First-principles data

| Compound | Space group | Case | expt. | Theory | Result |
|---|---|---|---|---|---|
| monoclinic gallium aluminum selenide GaAlSe3 | Cc, monoclinic | - | - | DD-r²SCANH with spin-orbit coupling | calculated band gap 2.9 eV |
| cubic tin monosulfide | P213, cubic | temperature: 300 | SnS (Pnma): thermal conductivity 3.03 W/(m K) (single crystal, 298 K, lattice part, before Se alloying) | r²SCAN+rVV10 | lattice thermal conductivity in its best direction at 300 K by the Boltzmann equation in r2SCAN 0.99 W/(m K); mean lattice thermal conductivity with one isotope of each element at 300 K by the Boltzmann equation in r2SCAN 1.00 W/(m K); share of the heat-carrying phonons' scattering that is by four-phonon collisions at 300 K by the Boltzmann equation in r2SCAN 7.8 %; free path beyond which half of the heat is carried at 300 K by the Boltzmann equation in r2SCAN 20.4 nm; lattice thermal conductivity along a at 300 K by the Boltzmann equation in r2SCAN 0.99 W/(m K); lattice thermal conductivity along b at 300 K by the Boltzmann equation in r2SCAN 0.99 W/(m K) |
| tetragonal mercury platinum tin selenide Hg2PtSnSe4 | I-4, tetragonal | - | - | r²SCAN+rVV10 | net magnetic moment 0.0 μB/atom |
| orthorhombic lithium boride Li2B | Cmcm, orthorhombic | (0 2 1) face | - | r²SCAN+rVV10 | surface energy 0.6 J/m2 |
| orthorhombic thallium calcium oxide Tl2Ca2O5 | Cmc21, orthorhombic | - | - | HSE06 | calculated least direct gap 2.32 eV |
| rhombohedral CLaSY | R3m, rhombohedral | wavelength: 850, thickness: 600, diameter: 5, bias: 1.2, gap: HSE06, bands: hse06 | - | a photodiode's simulation (drift-diffusion, with HSE06's gap and carriers and r²SCAN's spectrum) | photodiode bandwidth 27.66 GHz; quantum efficiency at 850 nm 100 %; bandwidth-efficiency product 27.65 GHz; saturation current density 16632.8 A/cm² |
| AlAsO4 | Cmmm | - | AlAsO4 (P3121): volume 13.61 Å³/atom (173 K, diffraction) | r²SCAN, at 300 K with vibrations | volume at 300 K with vibrations by r2SCAN 9.05 Å³ per atom |
| HP-bismuth(III) oxide | - | - | - | r²SCAN+rVV10 | net magnetic moment 0.0 μB/atom |
| orthorhombic tantalum silicide TaSi | Cmcm, orthorhombic | - | - | r2SCAN | net magnetic moment 0.0 μB/atom |
| monoclinic magnesium cadmium zinc antimonide MgCd2ZnSb4 | P21, monoclinic | - | - | HSE06 | calculated least direct gap 1.01 eV; density 5.95 g/cm³ |
| tetragonal Ge2N7NbTh2 | P-421m, tetragonal | - | - | HSE06 | volume 14 Å³/atom |
| trigonal Ca-Hg-Pb compound Ca2Hg11Pb5 | P3m1, trigonal | - | - | isotropic Eliashberg theory in PBEsol | superconducting temperature by isotropic Eliashberg theory 2.7 K |